Simulation summary

AsNbO4 (Pnna); GGA-PBE; calculated smallest direct gap 2.848 eV
coesite (silicon dioxide), (001) in-plane biaxial strain of -4.5%; GLLB-SC; calculated smallest direct gap 9.928 eV [measured: unstrained SiO2 (P42/mnm): optical gap 8.75 eV (single crystal, 290 K, optical absorption threshold)]
LiSbSe2 (R-3m); r²SCAN; calculated smallest direct gap 0.908 eV
YCd4PO4 (P4/mmm); r²SCAN; calculated smallest direct gap 0.607 eV
Sn2SiGe3 (Cm); r²SCAN (remark: doubtful: the gap is so narrow that the bands may be crossed or inverted); calculated smallest direct gap 0.041 eV
B3AlP4 (P-4m2); GGA-PBEsol; calculated smallest direct gap 0.430 eV
GaInSc2O6 (P-3m1), (0001) in-plane biaxial strain of +1%; GGA-PBEsol; calculated smallest direct gap 1.970 eV
ZrTiO4 (C2/m), +1.5% biaxial strain in the (010) plane; DFT-LDA; calculated smallest direct gap 3.355 eV [measured: unstrained ZrTiO4 (alloy, Pbcn): band gap 3.65 eV (diffuse reflectance at room temperature)]
Pt2SSe3, sheet, on the lattice of Ge2SSe3; HSE03; calculated smallest direct gap 1.967 eV
GaAlN2 (P3m1), -3.6% biaxial strain in the (0001) plane, other dimensions held; HSE06@PBE; calculated smallest direct gap 4.197 eV
HfZrSr2O6 (Amm2), initial space group Amm2; r²SCAN; calculated smallest direct gap 4.496 eV
ZnCd3S2Se2 (P3m1); LDA (VWN); calculated smallest direct gap 0.470 eV
cubic cesium lead tribromide; HSE06@PBE; calculated smallest direct gap 1.990 eV
InAl3N4 (Cm), -0.75% [010] uniaxial strain; DFT-LDA; calculated smallest direct gap 2.214 eV
Ge2As2Te5 (P-3m1), (0001) in-plane biaxial strain of +1.2%; rev-vdW-DF2 (remark: doubtful: the gap is so narrow that the bands may be crossed or inverted); calculated smallest direct gap 0.174 eV
AlGa3P2As2 (Amm2); HSE06@PBE; calculated smallest direct gap 1.804 eV
MoWSe4 (P-3m1); PBE+D3(BJ); calculated smallest direct gap 1.315 eV [measured: MoWSe4 (alloy, P63/mmc): smallest direct gap 1.56 eV (optical absorption at room temperature)]
beta-yttrium pyrosilicate (C2/m), (001) in-plane biaxial strain of -1.5%; GGA-PBEsol; calculated smallest direct gap 4.986 eV
AlGaIn2O6 (P-6m2), (0001) in-plane biaxial strain of +1.2%; PW91; calculated smallest direct gap 2.108 eV
MgO (F-43m); PBE0; calculated smallest direct gap 5.771 eV [measured: MgO (Fm-3m): band gap 7.8 eV]
GeBiSbTe4, 2D slab, in-plane strain: +2%, biaxial; GGA-PBE; calculated smallest direct gap 0.530 eV
WGePbO6 (P2); RPBE; calculated smallest direct gap 3.698 eV
Sn8S2Se3Te3 (Pmm2), +2% biaxial strain in the (010) plane; HSE; calculated smallest direct gap 0.429 eV
SnSi5 (P3m1), +1.2% shear strain between [0001] and [11-20]; rSCAN; calculated smallest direct gap 0.680 eV
ScGaN2 (P3m1); DFT-LDA; calculated smallest direct gap 2.174 eV
GaAlAsSb (Pmm2); HSE; calculated smallest direct gap 0.912 eV
CdI2-type tin(IV) selenide; GW (G₀W₀@PBEsol); calculated smallest direct gap 1.266 eV [measured: smallest direct gap 1.62 eV (optical measurement)]
CuLaPCl (R3m); PBEsol0; calculated smallest direct gap 3.650 eV
trigonal tellurium (P3121), +2.25% [1-100] uniaxial strain; PBE+D3; calculated smallest direct gap 0.216 eV [measured: unstrained Te (P3121): band gap 0.33 eV (0 K)]
InGaAs2 (P3m1); HSE03; calculated smallest direct gap 0.282 eV [measured: Ga0.5In0.5As (alloy, F-43m): band gap 0.72 eV (polycrystal, 300 K, direct, n = 5e16 to 2.5e18 cm-3, photoconductivity)]
SnHfPb2O6 (Pmm2); HSE06@PBE; calculated smallest direct gap 3.934 eV
TaVO5 (P21/m), at 10 GPa; r2SCANh; calculated smallest direct gap 2.941 eV